Calculated properties

In3Al3PAs5 (space group Cm), -1.5% uniaxial strain along [001]
functional: PBEsol
mh* (harmonic average over directions): 0.139 m₀
E(ε) − E(0): 1.619 meV/atom
uniaxial stress σ (positive in tension): -1.387 GPa

half-Heusler TiCoSb (space group F-43m)
functional: r²SCAN+rVV10
mh* (harmonic average over directions): 0.712 m₀
experiment: hole mass = 0.59 m_e (half-Heusler C1b, single crystal, light holes, ARPES)

Ge2SeTe (space group Cm), +2% biaxial strain parallel to (010), zero out-of-plane strain
functional: GLLB-SC
mh* (harmonic average over directions): 0.306 m₀

RbAu3S2 (space group C2/m)
functional: PBE
remark: doubtful
mh* (harmonic average over directions): 1.522 m₀

HfZrCl8 (space group P2)
functional: r2SCAN
remark: doubtful
mh* (harmonic average over directions): 1.984 m₀

SrCaSi (space group Pnma), +1% biaxial strain in the (001) plane
functional: PBEsol
mh* (harmonic average over directions): 0.455 m₀
E(ε) − E(0): 1.086 meV/atom
mean in-plane stress σ∥ (positive = tensile): 0.622 GPa

Ge3Si3N8 (space group C2), uniaxially strained by -1.2% along [001]
functional: PBE
remark: doubtful
mh* (harmonic average over directions): 1.361 m₀

NaLiS2 (space group P63/mmc), +2.25% biaxial strain in the (0001) plane, other dimensions held
functional: r2SCAN
mh* (harmonic average over directions): 0.861 m₀
E(ε) − E(0): 5.275 meV/atom
mean in-plane stress σ∥ (positive = tensile): 1.862 GPa

Cd3STe2 (space group Cm)
functional: PBE
remark: doubtful: the gap is so narrow that the bands may be inverted
mh* (harmonic average over directions): 0.131 m₀

RbCaBr2I (space group Pmma), uniaxially strained by -1.2% along [001]
functional: PBE
remark: doubtful
mh* (harmonic average over directions): 1.105 m₀

CdGa2S4 (space group Fd-3m), on the lattice of CdIn2S4
functional: SCAN
mh* (harmonic average over directions): 0.800 m₀
experiment: unstrained CdGa2S4 (I-4): hole mass = 0.59 m_e (single crystal, 10 K, analysis of measured exciton spectra)

cubic calcium titanate (space group Pm-3m), at p = 1.5 GPa
functional: LDA
remark: doubtful
mh* (harmonic average over directions): 1.099 m₀

LiGeTaO5 (space group C2/c), +1.2% uniaxial strain along [010]
functional: PBEsol
remark: doubtful
mh* (harmonic average over directions): 3.559 m₀

NaCdHBr2 (space group Pmmm)
functional: PBEsol+D3(BJ)
mh* (harmonic average over directions): 0.744 m₀

Ga7P6As (space group R3m), applied [0001]–[1-100] shear of +4.5%
functional: PBE
mh* (harmonic average over directions): 0.210 m₀
E(ε) − E(0): 6.109 meV/atom
shear stress component: 2.068 GPa

SnSi4Ge5 (space group I-4), uniaxially strained by -0.8% along [001]
functional: GLLB-SC
mh* (harmonic average over directions): 0.184 m₀

LuBiAl2O6 (space group R32)
functional: PBE
mh* (harmonic average over directions): 1.221 m₀

Na2SO4 (space group Cmcm)
functional: r2SCAN
mh* (harmonic average over directions): 3.345 m₀

tantalum pentoxide (space group Pmm2), applied [001]–[100] shear of +1.5%
functional: r2SCAN
mh* (harmonic average over directions): 1.812 m₀
E(ε) − E(0): 0.671 meV/atom
shear stress component: 1.145 GPa

Zn2Al2O5 (space group P6_3/mmc)
functional: PBEsol
mh* (harmonic average over directions): 1.125 m₀

Sc2GeSb2Se7 (space group P-3m1), +0.75% equibiaxial strain in (0001)
functional: LDA
remark: doubtful
mh* (harmonic average over directions): 0.788 m₀

W2Mo2S7Se (space group Pm)
functional: WC
mh* (harmonic average over directions): 0.705 m₀

WGePbO6 (space group P2), at p = 0.5 GPa
functional: PBE
mh* (harmonic average over directions): 2.778 m₀

B3PAsSb (space group P3m1)
functional: AM05
mh* (harmonic average over directions): 0.262 m₀